Calculated properties

We ran PBEsol on MgCd2O3 (Immm) and found that its ρ is 6.904 g/cm³, its average distance from each atom to its closest neighbor is 2.222 Å, its lattice parameter a is 3.190 Å, its length of lattice vector b is 4.595 Å, its c-axis lattice parameter is 9.749 Å and its average nearest-neighbor distance at the 6-coordinate Cd site is 2.332 Å.
When Cd2MgSe2Te (P3m1) is calculated with r²SCAN, the ρ is 4.889 g/cm³, the average distance from each atom to its closest neighbor is 2.645 Å, the lattice parameter a is 4.412 Å, the c-axis lattice parameter is 10.77 Å and the average nearest-neighbor distance at the 4-coordinate Mg site is 2.703 Å.
As measured, ZrO2 (P21/c) has a density of 5.7 g/cm³ (monoclinic, given as specific gravity) and a = 5.147, b = 5.204, c = 5.313 Å (X-ray powder diffraction, on the paper's own axes). When monoclinic ZrO2 (P21/c) is calculated with r²SCAN, the ρ is 5.770 g/cm³, the average distance from each atom to its closest neighbor is 2.089 Å, the lattice parameter a is 5.156 Å, the length of lattice vector b is 5.229 Å, the c-axis lattice parameter is 5.332 Å and the β (conventional cell) is 99.39 deg.
We ran PBEsol on Ag1 Ta1 Zn1 (No. 129) and found that its ρ is 12.26 g/cm³, its average distance from each atom to its closest neighbor is 2.757 Å, its lattice parameter a is 2.807 Å, its c-axis lattice parameter is 12.18 Å and its average nearest-neighbor distance at the 12-coordinate Zn site is 2.787 Å.
We ran r²SCAN on Ga1 La1 Pd1 Sn1 (No. 160) and found that its ρ is 7.667 g/cm³, its average distance from each atom to its closest neighbor is 2.785 Å, its lattice parameter a is 4.413 Å, its c-axis lattice parameter is 16.71 Å and its average nearest-neighbor distance at the 6-coordinate Sn site is 2.859 Å.
When Mg3 Nb1 Pt6 Ta2 (No. 65) is calculated with r²SCAN, the ρ is 14.85 g/cm³, the average distance from each atom to its closest neighbor is 2.779 Å, the lattice parameter a is 4.070 Å, the length of lattice vector b is 12.22 Å, the c-axis lattice parameter is 7.638 Å and the average nearest-neighbor distance around Ta (CN = 12) is 2.832 Å.
We ran r²SCAN on BaCd3Te4 (P4/mmm) and found that its ρ is 6.231 g/cm³, its average distance from each atom to its closest neighbor is 2.976 Å, its lattice parameter a is 4.612 Å, its c-axis lattice parameter is 12.34 Å and its average nearest-neighbor distance at the 6-coordinate Cd site is 3.174 Å.
When Ag4 Au1 Ni1 (No. 123) is calculated with r²SCAN, the ρ is 11.81 g/cm³, the average distance from each atom to its closest neighbor is 2.756 Å, the lattice parameter a is 2.870 Å, the c-axis lattice parameter is 11.73 Å and the average nearest-neighbor distance at the 12-coordinate Ag site is 2.851 Å.